Computed values

Sr2ZrSnO6 [I4/m]
functional: vdW-DF
electron band mass: 0.46 m_e

AgCdN [P-6m2]
functional: DFT (PBEsol)
min. optical phonon freq. at Γ (imag. as negative): 46.16 cm-1

MoSSe [P-3m1]
functional: optB88-vdW
remark: without LO-TO splitting
highest Γ-point phonon frequency: 370 cm-1
experiment: MoSSe (Janus 2H-type monolayer, P3m1): highest zone-centre phonon = 441 cm⁻¹ (monolayer, 298 K, Raman)

In2AlP2As [P3m1]
functional: SevenNet-0 (machine-learned potential)
stiffness matrix element C44: 17.41 GPa
ν (Hill average): 0.322
Vickers hardness HV from an empirical formula: 3.340 GPa
polycrystalline longitudinal sound velocity: 4.433 km/s
vt (polycrystal): 2.274 km/s
θD from the mean sound velocity: 257.8 K

TiNb3N2 [Imm2]
functional: LAK
density of states within about 0.2 eV of the Fermi energy: 0.647 states/eV per atom

ordered Cd0.25Mg0.75O [Cm]
functional: DFT (PBE)
cell length a: 12.23 Å
lattice parameter b: 3.376 Å
c-axis length: 5.875 Å
density ρ: 3.880 g cm⁻³
mean NN distance: 2.017 Å
lattice angle β of the conventional cell: 118.4 °

iron thiogallate (FeGa2S4), 2D sheet, biaxially strained in plane by +2.25%
functional: DFT (PBEsol)
density of states within about 0.2 eV of the Fermi energy: 0.570 states/eV per atom
spin polarisation near the Fermi level: -59.27 %
maximum spin magnetic moment on a single atom: 3.253 μB
average in-plane stress σ2D (+ tensile, − compressive): 3.194 N/m

ordered MgTe0.25Se0.75 [R3m]
functional: DFT (PBEsol)
atomic volume: 27.8 A^3/atom

rock-salt NaCl
functional: DFT (PBEsol)
cell length a: 5.594 Å
density ρ: 2.217 g cm⁻³
mean NN distance: 2.797 Å
d_min(Cl–first shell): 2.797 Å
longest Cl bond length in the first coordination shell: 2.797 Å
experiment: a = 5.64 Å (cubic), density = 2.16 g/cm³ (300 K)

AgLiTa2O6 [R3]
functional: DFT (PBE)
polycrystalline shear modulus in the Voigt-Reuss-Hill approximation: 58.66 GPa
Young's modulus (Voigt–Reuss–Hill average): 149.6 GPa
stiffness matrix element C11: 192.1 GPa
stiffness matrix element C12: 54.16 GPa
stiffness matrix element C13: 72.51 GPa

Cs4LiAgV2O8 [Cm], -1.5% [100] uniaxial strain
functional: MACE-MPA-0 (machine-learned potential)
atomic volume: 21.1 A^3/atom

ordered Ge0.5Si0.5O2 [Cmmm], +1% [100] uniaxial strain
functional: DFT (PBEsol)
min. optical phonon freq. at Γ (imag. as negative): 184.6 cm-1
average high-frequency dielectric constant: 3.895